First-principles data

[DFT-r2SCAN] CaIn2SiGe (space group No. 12): mean atomic volume = 24.7 Å³ per atom
[BEEF-vdW] RbVCl6 (space group No. 148): mean atomic volume = 29.2 Å³ per atom
[DFT-r2SCAN] MgSnP2O8 (space group No. 12), (100)-plane biaxial strain: -0.5%: mean atomic volume = 11.3 Å³ per atom
[DFT-r2SCAN] ZnTa2O6 (space group P42/mnm), -3% uniaxial strain along [001]: mean atomic volume = 11.4 Å³ per atom; vs expt.: unstrained ZnTa2O6 (Pbcn): volume = 11.32 Å³/atom (diffraction)
[DFT-PBEsol] KAuSe2 (space group P4/mbm), -1% biaxial strain in the (100) plane: mean atomic volume = 26.8 Å³ per atom; vs expt.: unstrained KAuSe2 (P4/mbm): volume = 27.16 Å³/atom (diffraction)
[r²SCAN+SOC] Sc2TeS (space group No. 160), (11-20)-plane biaxial strain: +2%: mean atomic volume = 21.7 Å³ per atom
[DFT-PBEsol] SrAgBi (space group No. 109), at p = 2 GPa: mean atomic volume = 29.1 Å³ per atom; vs expt.: SrAgBi (P63/mmc) at ambient pressure: volume = 29.10 Å³/atom (diffraction)
[r²SCAN+SOC] SrIn2I4 (space group No. 12), at p = 4 GPa: mean atomic volume = 34.8 Å³ per atom
[DFT-r2SCAN] InGa2P2As (space group No. 119), at p = 0.5 GPa: mean atomic volume = 22.7 Å³ per atom
[MACE-MPA-0 (machine-learned potential)] AuAg3 (space group No. 139), (001)-plane biaxial strain: -2%: mean atomic volume = 17.8 Å³ per atom
[DFT-HSE06] Pb2HgSnSe4 (space group No. 166): mean atomic volume = 27.3 Å³ per atom
[DFT-PBEsol] Y2ScRh3Ni3In3 (space group Imm2), +1% biaxial strain in the (010) plane: mean atomic volume = 16.8 Å³ per atom
[TM] PtAuAl2 (space group No. 225): mean atomic volume = 15.0 Å³ per atom
[DFT-HSE06] Co2NbSi2 (space group No. 139), (100)-plane biaxial strain: +2.4%: mean atomic volume = 12.7 Å³ per atom
[HISS] Ti4ZnCoN2 (space group Amm2), +2.4% biaxial strain in the (010) plane: mean atomic volume = 12.2 Å³ per atom
[DFT-HSE06] Ag2ZnSiS4 (space group Pc), +1.5% biaxial strain in the (010) plane: mean atomic volume = 21.5 Å³ per atom
[DFT-r2SCAN] LiCa2AsO (space group No. 123): mean atomic volume = 17.9 Å³ per atom
[DFT-HSE06] vanadium monoboride (space group No. 62): mean atomic volume = 8.8 Å³ per atom; vs expt.: VB (Cmcm): volume = 9.43 Å³/atom (diffraction)
[DFT (LDA)] 1T-tantalum ditelluride (space group No. 164): mean atomic volume = 25.3 Å³ per atom; vs expt.: TaTe2 (C2/m): volume = 26.32 Å³/atom (diffraction)
[DFT (LDA)] zincite (zinc oxide): mean atomic volume = 11.5 Å³ per atom; vs expt.: volume = 11.90 Å³/atom (298 K, diffraction)
[DFT-r2SCAN] Sn2SeTe (space group No. 59): mean atomic volume = 29.7 Å³ per atom
[DFT-r2SCAN] LiCuGa2Se4 (space group No. 82), uniaxial [110] strain of +1.5%: mean atomic volume = 22.6 Å³ per atom
[DFT-HSE06] AlIn3Te4 (space group No. 221): mean atomic volume = 28.8 Å³ per atom
[Stillinger-Weber (force field)] CdZn5STe2Se3 (space group No. 8): mean atomic volume = 25.0 Å³ per atom